First-principles data

Formula  Space group  Case  Method  Remark  Result  experimental value
tetragonal SnGeO2  P4/nmm  +1.5% biaxial strain in the (001) plane, other dimensions held  rVV10  -  strain energy Es 4.127 meV/atom; mean in-plane stress (negative in compression) 2.565 GPa  -
orthorhombic Co3Ni2Si10  Immm  -  PET-OMat-S (machine-learned potential)  -  incompressibility 155 GPa  -
CrF3  R-3c  spins alternating (10-10) planes  GGA-PBEsol  -  total magnetic moment per atom 0.00 Bohr magnetons per atom  -
monoclinic PtNiGeSi  Pm  at 10 GPa  PET-OMat-S (machine-learned potential)  -  atomic volume 13.7 Å3/atom  -
cubic Mn3InC  Pm-3m  -  AM05  -  atomic volume 11.4 Å3/atom  -
orthorhombic Mo3ReS8  Pmm2  -3% biaxial strain in the (010) plane, other dimensions held  GFN1-xTB (tight binding)  doubtful: it relaxed to a cell whose proportions differ from the given one's by over 8%  average DOS within approximately ±0.4 eV of the Fermi level 0.252 states/eV per atom; strain energy Es 19.08 meV/atom; mean in-plane stress (negative in compression) -5.939 GPa  -
Na2CuF4  P21/c  -  PBE+D3  -  highest spin moment of any atom 0.761 μ_B  -
rhombohedral CaHfAs2  R-3m  -  rev-vdW-DF2  -  frequency of the lowest Γ-point optical mode (negative values denote imaginary frequencies) 107.0 1/cm  -
Ta6NbC7  Immm  +1% biaxial strain in the (001) plane  GGA-PBEsol  -  atomic volume 11.1 Å3/atom  -
ZnIn2S4  -  sheet  HSE06+D3(BJ)  -  theoretical Eg 0.18 eV  -
rhombohedral NaSbTe2  R-3m  +1.2% uniaxial strain along [0001]  GGA-PBEsol  -  theoretical minimum vertical band gap 1.074 eV  unstrained NaSbTe2 (alloy, Fm-3m): band gap 0.47 eV
monoclinic Tl2Cu2Cl3Br3  Cm  -  GGA-PBEsol  -  mean first-shell distance at the Tl site 3.657 angstrom  -